Calculated properties

SrTe (P63/mmc) was studied in GW (G0W0@r2SCAN), where its theoretical smallest direct gap equals 3.609 eV. When SrTe (Fm-3m) is measured, the smallest direct gap is 3.6 eV (optical spectroscopy).
Sc2Se2Te (Immm) ((100)-plane biaxial strain: +1.5%, cell clamped out of plane) was studied in GW (G0W0@r2SCAN), where its theoretical smallest direct gap equals 2.541 eV.
Within evGW@r2SCAN, Y2S3 (P-3m1) is found to have a theoretical smallest direct gap of 3.646 eV. In experiments on Y2S3 (monoclinic, P21/m), the band gap is 2.58 eV.
Within HSE, Ag2HgGeTe4 (I-4) is found to have a theoretical smallest direct gap of 0.578 eV.
Within WC, ZnAlAsS (R3m) ((0001) plane strained biaxially by -2.4%) is found to have a theoretical smallest direct gap of 1.322 eV.
Within DFT-LDA, CuYTe2 (I-42d) is found to have a theoretical smallest direct gap of 1.274 eV.
Within HSE, Sn3GeO8 (P-4m2) is found to have a theoretical smallest direct gap of 3.487 eV.
ZnSiPSb (Cc) ((001) plane strained biaxially by +1.5%) was studied in LDA (VWN), where its theoretical smallest direct gap equals 0.668 eV.
Within DFT-LDA, Si4S7O (P1) is found to have a theoretical smallest direct gap of 2.778 eV.
InGa3As4 (P-43m) was studied in PBEsol0, where its theoretical smallest direct gap equals 1.651 eV. When In0.25Ga0.75As (alloy, F-43m) is measured, the band gap is 1.18 eV (film, strained on GaAs, optical measurement).
Within HSE12, SnF2Cl2 (P2/c) (external pressure of 4.5 GPa) is found to have a theoretical smallest direct gap of 4.289 eV.
Sc3Al2N5 (R-3m) was studied in DFT-LDA, where its theoretical smallest direct gap equals 1.393 eV.
Ga3AlSbAs3 (Amm2) was studied in HSE, where its theoretical smallest direct gap equals 0.983 eV and its hole mass (harmonic mean over directions) equals 0.143 m_e.
MoBr6 (P-31m) (at 3 GPa) was studied in HISS, where its theoretical smallest direct gap equals 0.700 eV.
Na2B2ZrO6 (R-3m) was studied in GGA-PBEsol, where its theoretical smallest direct gap equals 3.402 eV.
Ba4CaS5 (R-3m) was studied in r2SCANh, where its theoretical smallest direct gap equals 3.338 eV.
cubic spinel CdIn2O4 was studied in HSE, where its theoretical smallest direct gap equals 2.623 eV.
Within B3LYP, chalcopyrite CuInS2 (I-42d) ((100) plane strained biaxially by -2%) is found to have a theoretical smallest direct gap of 1.442 eV, an energy relative to the unstrained cell of 4.233 meV/atom and a mean in-plane stress, positive in tension of -1.519 GPa. As measured, unstrained CuInS2 (chalcopyrite, I-42d) has a band gap of 1.5 eV.
Within GGA-PBEsol, Ba2AuN (R-3m) (constrained to the Sr2AuN lattice) (remark: doubtful: the gap is so narrow that the bands may be crossed or inverted) is found to have a theoretical smallest direct gap of 0.195 eV.
Cd2SnSiP4 (I-4) (-1.2% biaxial strain in the (110) plane) was studied in DFT-LDA, where its theoretical smallest direct gap equals 1.069 eV.
Within DD-PBE0, half-Heusler TaIrGe is found to have a theoretical smallest direct gap of 1.978 eV.
Within DD-r2SCANH, CdMgZnSSe2 (Cc) is found to have a theoretical smallest direct gap of 3.291 eV.
Within HSE, BaMg3Se4 (P63/mmc) is found to have a theoretical smallest direct gap of 2.503 eV.
Within rVV10, BiSbTe2I2 (Pm) is found to have a theoretical smallest direct gap of 0.858 eV.